DFT results

LaRuSi3 (I4mm)
functional: r2SCAN
ΔEf: -0.73 eV/atom

cubic MoCo₃ (Pm-3m)
functional: RPA@PBEsol
remark: doubtful: it includes the strain energy of another functional's geometry
ΔEf: 0.08 eV/atom
expt.: MoCo3 (P63/mmc): formation enthalpy -21.2 kJ/mol (298 K, solid-electrolyte emf data)